Calculated properties

According to HISS, BaNiSb (No. 198) has a calculated band gap of 0.00 eV.
According to HISS, WN2 (tungsten dinitride) (No. 225) has a calculated band gap of 0.00 eV.
According to DFT-HSE06, MgPb3SeTe3 (No. 1) has a calculated band gap of 1.05 eV.
At the DFT-PBEsol level, AgLaSSrTe2 (No. 63) shows a calculated band gap of 0.87 eV.
At the rev-vdW-DF2 level, the (110) surface of B2 HfRu (18.1 Å slab) shows a calculated band gap of 0.00 eV.
According to WC, Ba2Ca2P2O (I4/mmm) has a calculated band gap of 0.43 eV.
At the DFT-HSE06 level, the (100) surface of alpha-sodium monouranate (8.5 Å slab) shows a calculated band gap of 3.59 eV.
At the r2SCAN+rVV10 level, AuCuLa2 (No. 31) shows a calculated band gap of 0.00 eV.
When bulk Ba3GeO (orthorhombic inverse perovskite, Pnma) is measured, the band gap is 0.58 eV (ceramic, 300 K, diffuse reflectance). According to r2SCAN+D3(BJ), the (001) surface of orthorhombic antiperovskite Ba3GeO (14.9 Å slab) has a calculated band gap of 0.30 eV.
As measured, Cu5Sn (phase not stated) has a band gap of 0 eV (metallic, no gap). According to HISS, Cu5Sn (No. 155) has a calculated band gap of 0.00 eV.
According to DFT-r2SCAN, the (11-20) surface of ordered YP0.8Sb0.2 (No. 166) (8.0 Å slab) has a calculated band gap of 0.00 eV.
At the DFT-HSE06 level, the (110) surface of ZnPo (zinc polonide) (No. 216) (15.5 Å slab) shows a calculated band gap of 1.12 eV.